Simulation summary

DFT-r2SCAN predicts that B$_{2}$NP in I$\bar{4}$2d ((001) in-plane biaxial strain of -1.2%) has an energy relative to the unstrained structure of 4.686 meV atom⁻¹ and an average of the two in-plane principal stresses (tension taken as positive) of -7.103 GPa.
DFT-r2SCAN predicts that Au$_{2}$InGaTe$_{4}$ in I$\bar{4}$ (P = 8 GPa) (remark: without LO-TO splitting) has a highest Γ-point phonon frequency of 234 1/cm.
PET-OMAD-S (machine-learned potential) gives zinc-blende gallium antimonide a VRH shear modulus G of 26.31 GPa, a Hill-averaged Young's modulus of 66.75 GPa, a stiffness matrix element C11 of 71.03 GPa, a stiffness matrix element C12 of 36.57 GPa, a stiffness matrix element C44 of 34.94 GPa and a ν$_{VRH}$ of 0.269. Experimentally, it has a shear modulus of 34.2 GPa (isotropic average of measured elastic constants), a Young's modulus of 76 GPa (sphalerite), a C11 of 88.5 GPa (single crystal, 298 K, adiabatic), a C12 of 40.33 GPa (cubic, single crystal, 298 K), a C44 of 43.22 GPa (zinc blende, single crystal, 296 K, ultrasound) and a Poisson's ratio of 0.31 (zincblende).
PET-OMat-S (machine-learned potential) predicts that Mg$_{2}$SiGeP$_{4}$ in I$\bar{4}$ has a bulk modulus B of 67 GPa.
DFT-r2SCAN gives strontium zirconate (SrZrO$_{3}$) in Pnma (shear strain of +4.5% between the [010] and [100] directions) a mean nearest-neighbour distance of 2.181 Å, a distance from strontium to the closest atom in its first coordination shell of 2.519 Å and a distance from strontium to the furthest atom in its first coordination sphere of 2.967 Å.
DFT-r2SCAN predicts that Fr$_{2}$TlInBr$_{6}$ in Fm$\bar{3}$m has a formation energy from the elements of -1.56 eV per atom.
DFT-HSE06 gives Zn$_{2}$SnGeP$_{4}$ in I$\bar{4}$ (shear strain of +3.6% between the [100] and [001] directions) a calculated energy band gap of 1.65 eV.
TM gives NbNiSn in F$\bar{4}$3m an electronic DOS in a window of about ±0.2 eV centered on the Fermi energy of 1.142 states/eV per atom and an average electron speed at the Fermi level of 2.420 10⁵ m/s.
DFT-PBEsol predicts that AgGaTe2 in I-42d (+1.5% biaxial strain in the (110) plane) has a calculated min. direct gap of 0.255 eV. As measured, unstrained AgGaTe2 (chalcopyrite, I-42d) has a band gap of 1.32 eV (direct).
DFT-PBEsol predicts that ZrPd$_{3}$ in Pm$\bar{3}$m (fixed TiPd$_{3}$ cell) (remark: without LO-TO splitting) has a highest Γ-point phonon frequency of 245 1/cm.
DFT-r2SCAN predicts that GeSiC in Imm2 has a distance from carbon to the furthest atom in its first coordination sphere of 2.044 Å.
PBEsol+DMFT gives CaAuPdGe2 in I-4m2 a largest persistent d-electron local moment in the paramagnet of 0.001 Bohr magnetons, a max. instantaneous d moment of 0.679 Bohr magnetons and a m*/m$_{band}$ of 1.006.